1. Pb4FeSb6S14 (space group P21/c): r²SCAN+rVV10, corrected for spin-orbit coupling calculated band gap 0.53 eV
2. Cs2ZnGe3S8 (space group P21/c), on the r2SCAN+rVV10 structure: G0W0 from r²SCAN (remark: it relaxed far from the starting structure) calculated band gap 3.92 eV; vs experiment: Cs2ZnGe3S8 (phase not stated): band gap 3.32 eV
3. barium zinc oxysulfide (BaZnOS) (space group #63), r2SCAN-optimized structure: DD-r²SCANH with spin-orbit coupling calculated band gap 4.09 eV; vs experiment: band gap 3.9 eV (powder, diffuse reflectance)
4. pyrite-type manganese ditelluride: HSE06 hybrid DFT calculated band gap 0.76 eV
5. sillenite Bi12GeO20, r2SCAN-optimized structure: G0W0 from r²SCAN calculated band gap 3.84 eV; vs experiment: band gap 3.2 eV
6. KTP-type thallium titanyl phosphate: r2SCAN meta-GGA calculated band gap 3.02 eV
7. Bi12TiO20 (space group I23), on the r2SCAN structure: LC-ωPBE calculated band gap 8.28 eV; vs experiment: optical gap 2.9 eV (sillenite, approximate absorption edge)
8. orthorhombic perovskite lanthanum indate, r2SCAN-optimized structure: G0W0 from PBE calculated band gap 4.36 eV
9. NbBr5 (space group P-1), on the r2SCAN+rVV10 structure: QSGW calculated band gap 3.57 eV; vs experiment: NbBr5 (phase not stated): band gap 2.0 eV
10. GaSm4SbS9 (space group #41), r2SCAN-optimized structure: DD-r²SCANH (remark: 4f levels left out) calculated band gap 3.38 eV; vs experiment: optical gap 2.23 eV (orthorhombic)
11. antifluorite K2Se (space group Fm-3m): PBE0 calculated band gap 3.66 eV
12. Sr4V2O21Se6 (space group #43), r2SCAN-optimized structure: LAK calculated band gap 3.06 eV; vs experiment: band gap 2.66 eV (powder, UV-vis diffuse reflectance)
13. In2Li2GeS6 (space group #9), r2SCAN-optimized structure: G0W0 from HSE06 calculated band gap 3.96 eV; vs experiment: band gap 3.45 eV
14. InRbS2 (space group #15): HSEsol calculated band gap 3.23 eV
15. In2Li2SiS6 (space group #9), r2SCAN-optimized structure: an optimally tuned hybrid with spin-orbit coupling calculated band gap 4.02 eV; vs experiment: band gap 3.61 eV
16. Li2SO4·H2O (space group #4), r2SCAN-optimized structure: G0W0 from HSE06 calculated band gap 10.24 eV
17. cubic BZO: PBE0 calculated band gap 5.47 eV; vs experiment: optical gap 4.76 eV (assuming an indirect gap, at an unstated temperature, from a Tauc plot of transmission, on a single crystal)
18. In2Na2GeS6 (space group #9), at the r2SCAN+rVV10 geometry: G0W0 from r²SCAN, plus r²SCAN's shift by spin-orbit coupling calculated band gap 4.08 eV; vs experiment: band gap 3.17 eV (powder, 298 K, UV-vis diffuse reflectance)
19. vacancy-ordered double perovskite Rb2TeBr6 (space group Fm-3m): HSE06 hybrid DFT calculated band gap 2.67 eV; vs experiment: band gap 2.19 eV (experimental optical value tabulated in a review)
20. Tl2TeBr6 (space group P4/mnc): rev-vdW-DF2 calculated band gap 1.95 eV; vs experiment: optical gap 2.06 eV (optical)
21. Pb2RbBr5 (space group #140): PBE0 calculated band gap 4.57 eV; vs experiment: optical gap 3.51 eV (tetragonal layered, powder, optical absorption spectroscopy)
22. CsB3O5 (space group P212121): r²SCAN0 calculated band gap 8.32 eV; vs experiment: optical gap 7.42 eV (absorption edge)
23. strontium germanate (SrGeO3) (space group #221): r²SCANh calculated band gap 1.98 eV; vs experiment: band gap 2.7 eV (cubic perovskite)
24. epsilon-iron monosilicide, r2SCAN-optimized structure: HISS calculated band gap 0.00 eV; vs experiment: band gap 0.06 eV (cubic, approximate, below 100 K; gap closes at higher temperature)